Calculated properties

When the (100) surface of tetragonal Ag2AlBSe4 in I-4, #82 (11.5 Å slab) is calculated with HSE06, the calculated direct gap Eg,dir is 1.606 eV.
We ran HSE06 on monoclinic AgGeTaO5 in C2/c, #15 and found that its calculated max. energy gap near EF is 3.959 eV and its calculated energy gap between occupied and unoccupied states is 3.959 eV.
We ran r2SCAN on monoclinic Tl5In3C6 in Pm, #6 and found that its average DOS within approximately ±0.4 eV of the Fermi level is 0.155 states/eV per atom.
When monoclinic Rb2SbSnH in P2_1/m, #11 is calculated with r2SCAN+D3(BJ) (remark: doubtful: it includes the strain energy of another functional's geometry), the E_f is -0.43 eV atom⁻¹.
We ran HSE06 on a neutral vacant S site (4-fold site) in triclinic MnCr2S4 in P-1, #2 (cell size N_atoms = 28) and found that its calculated max. energy gap near EF is 0.708 eV, its calculated energy gap between occupied and unoccupied states is 0.708 eV, its net μ_spin per cell is 0.000 Bohr magnetons and its maximum local spin moment is 4.289 Bohr magnetons.
When monoclinic SnPt3S8 in P2/m, #10 is calculated with PET-MAD-S 1.6 (machine-learned potential) (remark: doubtful: it includes the strain energy of another functional's geometry), the E_f is -0.50 eV atom⁻¹.
When the (010) surface of BiSb3Te6 in P21/m (4.3 Å film) is calculated with HSE06, the calculated bandgap is 1.50 eV. In experiments on bulk BiSb3Te6 (alloy, R-3m), the band gap is 0.17 eV (FTIR absorption edge).
When monoclinic PbBi2Te3Se in Pm, #6 is calculated with LDA (remark: doubtful: it includes the strain energy of another functional's geometry), the E_f is -0.30 eV atom⁻¹.
We ran HSE06 on the (11-20) surface of hexagonal YTlSeTe in P-6m2, #187 (4.2 Å slab) and found that its calculated bandgap is 2.92 eV.
We ran r2SCAN on a neutral vacant Y site (site 1 of 2) in monoclinic Y2InAlN4 in Pm, #6 (32-atom supercell, referenced to the pure elements) and found that its formation enthalpy is 9.79 eV.
We ran r2SCAN+rVV10 on a neutral As-on-Ni antisite defect in rhombohedral SrNi2As2O8 in R-3, #148 (52-atom supercell, referenced to the pure elements) (remark: doubtful: it includes the strain energy of another functional's geometry) and found that its formation enthalpy is 4.01 eV.
We ran DSH on triclinic AlBAs2 in P1, #1 and found that its calculated max. energy gap near EF is 1.415 eV and its calculated energy gap between occupied and unoccupied states is 1.415 eV.
We ran r2SCAN on the (100) surface of orthorhombic BaCaZnBi2 in Cmc2_1, #36 (9.5 Å slab) and found that its conduction band minimum below the vacuum level is 2.93 eV.
When the (10-10) surface of hexagonal ScZr8 in P6/mmm, #191 (22.3 Å slab) is calculated with HSE06, the calculated bandgap is 0.00 eV.
We ran HSE06 on orthorhombic Ga6P2As3Sb in Pmm2, #25 (remark: doubtful: it includes the strain energy of another functional's geometry) and found that its E_f is -0.42 eV atom⁻¹.
When YHfN2 in R-3m is calculated with optB88-vdW, the average DOS within approximately ±0.2 eV of the Fermi level is 0.219 states/eV per atom and the mean carrier speed at the Fermi energy is 8.885 10⁵ m/s.
We ran r2SCAN on Sb at the Se position (site 6 of 6) in trigonal MgZnSe2 in P3m1, #156 (5.56% Sb-doped) and found that its net μ_spin per cell is 1 Bohr magnetons and its maximum local spin moment is 0.286 Bohr magnetons.
We ran r2SCAN on a (001) film of Pt2NiCu3 (about 11 Å thick (on the ordered crystal's own axes)) and found that its average DOS within approximately ±0.2 eV of the Fermi level is 0.965 states/eV per atom.
When the (100) surface of Pt10GeSi4 in C2/m (10.2 Å film) is calculated with HSE06, the calculated bandgap is 0.00 eV.
When trigonal Sr3VSi2O8 in P-3m1, #164 is calculated with r2SCAN, the calculated max. energy gap near EF is 2.150 eV and the calculated energy gap between occupied and unoccupied states is 2.150 eV.
We ran PET-OMat-S (machine-learned potential) on Rh5Ni4 in I4/mmm and found that its incompressibility is 210 GPa.
When Sn substituting for In (site 2 of 2) in In2GaAl3As6 in P3m1 (1 in 8) is calculated with HSE06 (remark: doubtful), the calculated max. energy gap near EF is 0.844 eV.
When tetragonal Sc2VO5 in I-4, #82 is calculated with r2SCAN+rVV10, the maximum local spin moment is 1.006 Bohr magnetons.
We ran HSE06 on the (110) surface of cubic TiTaWAl in F-43m, #216 (4.5 Å slab) (remark: doubtful: it includes the strain energy of another functional's geometry) and found that its surface formation energy is 2.56 J/m².
We ran r2SCAN+SOC on hexagonal AmCl3 in P6_3/m, #176 and found that its maximum local spin moment is 5.862 Bohr magnetons and its largest magnitude of the atomic orbital moment μL is 1.350 Bohr magnetons.
We ran EAM (force field) on Fe4Ni in R-3m (remark: without LO-TO splitting) and found that its highest phonon wavenumber at q = 0 (without LO–TO splitting) is 424 cm⁻¹.
When Li at the Ta position in trigonal TaSi2 in P3_212, #153 (substituted fraction x = 1/9) is calculated with HSE06, the ΔE_sub is 2.61 eV.
When rhombohedral ScIn2AlO6 in R3, #146 is calculated with LDA, the calculated max. energy gap near EF is 2.775 eV and the calculated energy gap between occupied and unoccupied states is 2.775 eV.
We ran v2-sregTM on Sb at the Bi position (site 2 of 2) in rhombohedral MgFeBi2O6 in R3, #146 (substituted fraction x = 1/8) and found that its average DOS within approximately ±0.4 eV of the Fermi level is 0.205 states/eV per atom, its electron spin polarization in an energy window around EF is -51.56 %, its net μ_spin per cell is 15.96 Bohr magnetons and its maximum local spin moment is 3.961 Bohr magnetons.
We ran r2SCAN+rVV10 on the (11-20) surface of rhombohedral La4Te3S in R-3m, #166 (10.9 Å slab) and found that its average DOS within approximately ±0.2 eV of the Fermi level is 0.764 states/eV per atom.
When the (11-20) surface of rhombohedral V3PO7 in R3m, #160 (4.0 Å slab) is calculated with HSE06, the conduction band minimum below the vacuum level is 3.23 eV.
When rock-salt KCl in Fm-3m is calculated with LDA, the incompressibility is 24 GPa. Experimentally, it has a bulk modulus of 17.4 GPa (ultrasonic).